DFT results

## spinel magnesium orthogermanate
DFT (PBEsol) results
mean atomic volume: 10.1 Å^3/atom
experiment: volume = 10.01 Å³/atom (diffraction)

## Zn4HgS4Te [R3m]
r2SCAN+rVV10 results
mean atomic volume: 22.2 Å^3/atom

## CuCoBa4O6 [C2/m]
hybrid DFT (HSE06) results
mean atomic volume: 17.5 Å^3/atom

## AlPtGe [F-43m]
DFT (r2SCAN) results
mean atomic volume: 17.3 Å^3/atom